According to HISS+SOC, BiInS$_3$ (R3m) has a calculated band gap of 1.47 eV. In experiments on BiInS3 (Pnma), the band gap is 1.3 eV (film, 500 nm, optical absorption). At the PET-OMAD-S (machine-learned potential) level, Na$_2$Hg$_2$AsP (P-4m2) shows a shear modulus (Hill average) of 21.15 GPa, a Young's modulus (Hill average) of 54.77 GPa, an elastic constant C11 of 72.27 GPa, an elastic constant C12 of 32.44 GPa, an elastic constant C13 of 28.46 GPa and an elastic constant C33 of 76.72 GPa. According to GGA-PBEsol, FeRh2Al (P4/mmm) (spins parallel) has a lattice constant a of 2.956 Å, a lattice constant c of 5.970 Å, a density of 9.190 g/cm³ and a mean distance to the nearest neighbour of 2.564 Å. According to SevenNet-l3i5 (machine-learned potential), PdAu$_2$In$_4$ (R-3m) has an elastic constant C44 of 14.30 GPa, a Poisson's ratio (Hill average) of 0.423, a longitudinal speed of sound in a polycrystal of 2.914 km/s, a transverse speed of sound in a polycrystal of 1.063 km/s and an elastic Debye temperature of 125.8 K. At the r2SCAN meta-GGA level, SnTiF6 (Fm-3m) shows a lattice constant a of 8.525 Å, a density of 3.008 g/cm³ and a mean distance to the nearest neighbour of 1.943 Å. According to GGA-PBEsol, perovskite CsCaH$_3$ has a volume of 18.7 Å³/atom. At the DD-PBE0 level, LiSbO2 (P4/nmm) shows a calculated smallest direct gap of 1.406 eV. According to r2SCAN meta-GGA, MoInOF2 (P4/mmm) has a lattice constant a of 4.367 Å, a lattice constant c of 3.834 Å, a density of 6.012 g/cm³ and a mean distance to the nearest neighbour of 2.221 Å. According to N12, PbHg$_4$S$_3$Se$_2$ (C2/m) has a density of states within about 0.2 eV of the Fermi level of 0.135 states/eV per atom. According to MACE-MPA-0 (machine-learned potential), YCuCoGe$_2$ (I-4m2) has an energy of formation of -0.52 eV/atom. At the HSE06+BSE level, MgMnCl$_4$ (P2/m) shows a binding energy of the lowest direct exciton of 1.354 eV, an energy of the lowest bright exciton of 5.185 eV and a refractive index at 589 nm with excitons of 1.793. At the Hartree-Fock level, Al$_2$Ga$_2$S$_5$Se (C2) (ε$_{biax}$ = -1.5% in the (001) plane) shows a calculated smallest direct gap of 8.387 eV. According to HSE06 hybrid DFT, CdGaAlSe$_3$Te (P1) (remark: doubtful: the result may have an error that comes from the set-up or the analysis) has a Young's modulus (Hill average) of 50.78 GPa. According to GGA-PBEsol, Rh2Ni12CuAg (Cmmm) has a net moment of 0.55 μB/atom. At the r2SCAN meta-GGA level, ZnSnSe$_3$ (R-3) shows a hole mass (harmonic mean over directions) of 0.415 m_e. At the GGA-PBEsol level, CrMoCN (P3m1) (+2% biaxial strain in the (0001) plane) shows a volume of 9.3 Å³/atom. According to OFR2, OsRuRh8 (P2/m) (-2% biaxial strain in the (100) plane) has a calculated band gap of 0.00 eV. According to PET-OMAD-S (machine-learned potential), Mg$_2$Sc$_6$O (Fm-3m) (under 1.5 GPa pressure) has a volume of 19.7 Å³/atom. According to DFT-LDA, Sn2VReS8 (Imm2) has a density of states within about 0.4 eV of the Fermi level of 0.220 states/eV per atom. At the DFT-LDA level, α-B2O3 (P3121) shows an energy of formation of -2.69 eV/atom. In the lab, it shows a formation enthalpy of -1272.8 kJ/mol (hexagonal, 298 K). At the r2SCAN+rVV10 level, ZrTa$_2$VS$_8$ (P2/m) shows a density of states within about 0.4 eV of the Fermi level of 0.361 states/eV per atom, a spin polarisation near the Fermi level of 40.66 % and a largest spin moment on one atom of 1.687 μB. According to SevenNet-l3i5+D3(BJ) (machine-learned potential), Na$_2$H$_4$InO$_4$Br (P4/nmm) (remark: without LO-TO splitting) has a top optical phonon of 3558 cm-1. At the SCAN+rVV10 level, Al$_8$Ge (I4/mmm) shows an energy of formation of 0.02 eV/atom. At the HSE06 hybrid DFT level, Hf$_2$FePdP$_2$ (P-4m2) shows a calculated band gap of 1.17 eV. At the PET-OMat-S (machine-learned potential) level, CaPb$_2$Te$_2$Se (Immm) shows a bulk modulus of 41 GPa. According to GGA-PBEsol, HfZr$_3$Zn$_8$ (P3m1) has a lattice constant a of 5.190 Å, a lattice constant c of 8.244 Å, a density of 8.421 g/cm³ and a mean distance to the nearest neighbour of 2.679 Å. According to MACE-MPA-0+D3(BJ) (machine-learned potential), SnHBr$_3$ (P6$_3$) has a volume of 32.3 Å³/atom. At the PET-MAD-S 1.6 (machine-learned potential) level, Chevrel-phase Mo$_3$Te$_4$ shows a volume of 26.3 Å³/atom. Experiment gives it a volume of 24.94 Å³/atom (293 K, diffraction). At the r2SCAN meta-GGA level, MgGeTl$_2$In$_2$O$_8$ (Cm) shows a volume of 14.5 Å³/atom. At the MACE-MPA-0 (machine-learned potential) level, Cd$_2$SnO$_3$ (P-3m1) (remark: without LO-TO splitting) shows a top optical phonon of 395 cm-1. At the r2SCAN+D3(BJ) level, C$_3$ClN (P2$_1$/m) (under 3 GPa pressure) shows a calculated band gap of 3.40 eV. At the r2SCAN meta-GGA level, RuIr$_3$O$_8$ (Immm) (ε$_{biax}$ = -1% in the (100) plane) shows a density of states within about 0.4 eV of the Fermi level of 0.453 states/eV per atom, an energy relative to the unstrained cell of 3.518 meV/atom and a mean in-plane stress, positive in tension of -4.987 GPa.